Computed values

formula  space group  case  method  remark  result  measured
ZnMg₃O₄ (010)  C2/m, no. 12  7.6 Å thick layer  MACE-MPA-0+D3(BJ) (machine-learned potential)  -  specific surface energy 2.4 J/m²  -
AlMg₄Sb  R3̄m, no. 166  neutral Sb on the Mg site (SbMg) (10-fold site), relative to the pure elements, supercell of 24 atoms  PBE+D3  doubtful: it includes the strain energy of another functional's geometry  formation energy E_f 0.2 eV  -
body-centered cubic Ta  -  substitutional Nb dopant (NbTa), substitution level 1/32  rVV10  doubtful: it includes the strain energy of another functional's geometry  substitution energy E_sub 0.0 eV  -
Sn₂CsCl₅  I4/mcm, no. 140  -  r2SCAN  -  calculated density 3.582 g/cm^3; ⟨d_NN⟩ 2.748 Å; lattice constant a 8.181 Å; lattice parameter c 15.17 Å; average distance between Cs and its 10 nearest neighbours 3.642 Å  a = 8.153, c = 14.882 Å (diffraction structure refinement)
Cd₂Pb₃S₃Te₂ (112̄0)  R3m, no. 160  6.3 Å thick layer  PBEsol  -  specific surface energy 0.4 J/m²  -
Cd₂SeTe (112̄0)  P3m1, no. 156  8.9 Å thick layer  SCAN  -  conduction band minimum below the vacuum level 4.0 eV  -
tetradymite-type Sb₂SeTe₂  -  -  HSE06  doubtful: the step to a band edge, which was taken from another method's bands, may not hold here  computed band gap 0.0 eV  band gap 0.34 eV (296 K, optical transmission)
AlBeB  -  (110)-oriented slab, t ≈ 9 Å, outermost Al atoms replaced with Mg  PBEsol+D3  -  computed band gap 0.0 eV  -